Computed values

* MnCo7 [#35], +3% uniaxial strain parallel to [100]: DFT-r2SCAN total magnetic moment per atom 1.95 Bohr magnetons per atom
* Sr2WTeO8 [I-4]: DFT-PBEsol mean atomic volume 14.5 Å³/atom
* Pd [Fm-3m], at 10 GPa: DFT-PBE mean atomic volume 14.5 Å³/atom [measured: Pd (Fm-3m) at ambient pressure: volume 14.75 Å³/atom (diffraction)]
* elpasolite Cs2NaLaCl6 [Fm-3m]: HSE03 calculated E_gap 6.27 eV
* RuIr [#187]: optB88-vdW DOS near EF (about ±0.2 eV) 0.978 states/eV per atom, average vF 5.108 10⁵ m/s
* CaMg2Bi2 [#164]: GW (G₀W₀@PBEsol) calculated E_gap 1.03 eV
* copper(II) sulfide [#131]: DFT-PBE mass density 4.342 g/cm^3, ⟨dNN⟩ 2.302 angstrom, cell length a 3.488 angstrom, c-axis lattice parameter 6.011 angstrom, mean distance d_avg of the 4 nearest atoms from the S site 2.302 angstrom [measured: CuS (P63/mmc): density 4.68 g/cm³]
* In6P5As [C222], -2.4% biaxial strain in the (001) plane: DFT-r2SCAN cell length a 5.797 angstrom, length of lattice vector b 17.38 angstrom, c-axis lattice parameter 6.091 angstrom, mass density 4.972 g/cm^3, ⟨dNN⟩ 2.545 angstrom, shortest In nearest-neighbour distance 2.539 angstrom